First-principles data

Calculations on a neutral O vacancy in Cd3(BO3)2 [P-1] (O-rich) with r2SCAN meta-GGA yield a ΔE$_{f}$ of 4.71 eV. Calculations on F11 Hf2 Nd1 [Ibam, No. 72] with HSE06 hybrid DFT (remark: 4f levels left out) yield a calculated band gap E$_{g}$ of 8.89 eV. Calculations on stannite-type copper zinc germanium sulfide with a search for surface states (r²SCAN+rVV10) yield a calculated extension of empty surface states into the gap from the conduction band edge of 0.00 eV, a calculated energy by which filled surface states extend into the bandgap of 0.00 eV and a calculated total in-gap energy width of surface states of 0.00 eV. Calculations on Au1 Cu1 Hg1 S1 Sn1 Te3 [Cm, No. 8] with r²SCAN+rVV10 yield a theoretical density of 7.20 g/cm³, an energy above the convex hull of competing phases of 93 meV per atom and a cohesive energy of 2.95 eV atom⁻¹. With r2SCAN meta-GGA, we obtain for zirconium dialuminide [Fd$\bar{3}$m, No. 227] a cell volume per atom of 17.6 A^3/atom. Calculations on F24 Mn15 O4 Sn1 [Cm, No. 8] with r²SCAN+U yield a heat of formation of -2.71 eV atom⁻¹. With r2SCAN meta-GGA, we obtain for the (001) facet of Ni3 Si7 Sr3 [Amm2, No. 38] (spin polarization neglected) a γ$_{surf}$ of 1.18 J m-2. Calculations on a neutral Ni vacancy in Ag2NiMnO4 [P2/m] with r²SCAN+U yield a net magnetic moment of the vacancy supercell relative to the pristine supercell of 4 μB. Calculations on As1 S2 Sb2 [C2/m, No. 12] with r²SCAN+rVV10 yield an average surface energy γ$_{avg}$ of the Wulff particle of 0.44 J m-2, a relative area of the most exposed facet family in the Wulff construction of 35 %, a flatness of the Wulff construction of 1.81, a particle elongation (Gibbs–Wulff construction) of 1.12, a sphericity of the equilibrium crystal shape of 0.88 and a formation energy of a 5 nm nanoparticle of -0.133 eV atom⁻¹. With the study of doping limits (r²SCAN, against HSE06's band edges), we obtain for zinc-blende indium phosphide an E$_{F}$ − E$_{V}$ at the p-type doping limit of -0.42 eV and an n-type doping limit below the CBM of -0.95 eV. With HSE06 hybrid DFT, we obtain for In1 Te6 Y3 [Pnnm, No. 58] a calculated band gap E$_{g}$ of 0.80 eV. Calculations on boron at the carbon position (BC) in Bi1 C3 Co1 O3 [I4$_{1}$/amd, No. 141] with the study of a defect (r²SCAN+rVV10, against HSE06's band edges) yield a defect formation enthalpy at mid-gap E$_{F}$ under the growth conditions most favourable to the defect of 2.29 eV. With r²SCAN+rVV10, we obtain for Ba3SrZr4O12 [I4/mmm] a theoretical density of 6.03 g/cm³, an energy above the convex hull of competing phases of 12 meV per atom and a cohesive energy of 6.99 eV atom⁻¹. Calculations on In5Sn2Bi5 [C2/m] with r²SCAN+rVV10 yield a theoretical density of 8.91 g/cm³, an energy above the convex hull of competing phases of 120 meV per atom, a cohesive energy of 2.65 eV atom⁻¹ and a DOS at the Fermi level of 0.52 per eV per atom. With r2SCAN meta-GGA, we obtain for the (221) facet of Mn3 Ni5 [Cmmm, No. 65] a γ$_{surf}$ of 2.17 J m-2. With the study of a defect (r²SCAN, against HSE06's band edges, with one trapped carrier's self-interaction removed), we obtain for Hf on Ca's site in Ca3GeO [Pnma] a defect formation enthalpy at mid-gap E$_{F}$ under the growth conditions most favourable to the defect of 1.70 eV and an E$_{form}$ (lowest-energy defect site, midgap E$_{F}$, growth conditions favouring the defect) of 1.70 eV. With r2SCAN meta-GGA, we obtain for the (111) facet of Co1 Ge2 Tm1 [Cmcm, No. 63] (spin polarization neglected) a workfunction of 4.04 eV. Calculations on K3AsSe4 [Pnma] with r2SCAN meta-GGA yield a compression modulus of 16 GPa. With HSEsol, we obtain for Be8Si9Sb15 [C2] (no spin) a heat of formation of 0.05 eV atom⁻¹. Calculations on Co1 Ni1 Si4 [P4/mmm, No. 123] with r2SCAN meta-GGA yield a theoretical density of 5.03 g/cm³, an energy above the convex hull of competing phases of -27 meV per atom, a cohesive energy of 5.10 eV atom⁻¹ and a DOS at the Fermi level of 0.17 per eV per atom. With HSE06 hybrid DFT, we obtain for Ga11 N1 O15 [P1, No. 1] a cell volume per atom of 10.3 A^3/atom. With r2SCAN meta-GGA, we obtain for the (301) facet of O3 Pb2 Rb2 [I2$_{1}$3, No. 199] (remark: may be polar) a γ$_{surf}$ of 0.48 J m-2. With r2SCAN meta-GGA, we obtain for Ho3 Tl1 [Pm$\bar{3}$m, No. 221] a G of 31 GPa and a Young's modulus of 77 GPa. Calculations on TmCo6Si4 [P-6m2] with r2SCAN meta-GGA (remark: 4f moments left out; the magnetic order is undecided) yield a maximum atomic magnetic moment μ$_{max}$ of 0.58 μB, a μ_0M_s of 0.00 T, an absolute DOS spin polarization at E$_{F}$ of 0.00 % and an energy by which FM order is favored over the best competing order of -4 meV per magnetic atom. With r2SCAN meta-GGA, we obtain for C3 Pb1 Zr4 [R$\bar{3}$m, No. 166] a theoretical density of 7.95 g/cm³, an energy above the convex hull of competing phases of 22 meV per atom, a cohesive energy of 6.95 eV atom⁻¹ and a DOS at the Fermi level of 0.31 per eV per atom. Calculations on Zr4Ni2N [Fd-3m] with DFT (PBEsol) yield a heat of formation of -0.85 eV atom⁻¹. Calculations on manganese bismuth telluride [R$\bar{3}$m, No. 166] with r²SCAN+rVV10, harmonic yield a r2SCAN-calculated lowest optical vibrational frequency at Γ (minus sign for imaginary modes) of 29 1/cm, a r2SCAN maximum zone-center phonon frequency without the nonanalytic correction of 157 1/cm, a r2SCAN minimum phonon frequency ω$_{min}$ over cell-doubling modes (< 0 if imaginary) of 14 1/cm, a softest unstable phonon frequency calculated with the r2SCAN functional (negative, or 0 if there is none) of 0 1/cm, an upper limit of the r2SCAN phonon spectrum of 161 1/cm and an average phonon frequency (r2SCAN) of 89 1/cm. Calculations on Ni2MnTe3 [P63/mmc] with r2SCAN meta-GGA yield a G of 29 GPa and a Young's modulus of 76 GPa. Calculations on SrNd2BeO5 [Pna21] with r2SCAN meta-GGA yield a G of 78 GPa and a Young's modulus of 200 GPa. Calculations on Ge1 Hf1 Ti2 [Cmcm, No. 63] with r2SCAN meta-GGA yield a G of 73 GPa and a Young's modulus of 185 GPa. With HSE06 (on a learned potential's structures, which DFT didn't relax again where its forces were small, with any size correction from that potential's own relaxations, and in HSE06's lattice), we obtain for NiWO4 [P2/c] an E$_{m}$ (Cu_i, lowest-barrier path, HSE06) of 0.289 eV. Calculations on potassium tetratitanate [C2/m, No. 12] with r2SCAN meta-GGA yield a calculated minimum direct energy gap of 3.64 eV. In experiments on K2Ti4O9 (C2/m), the band gap is 3.54 eV (optical absorption edge).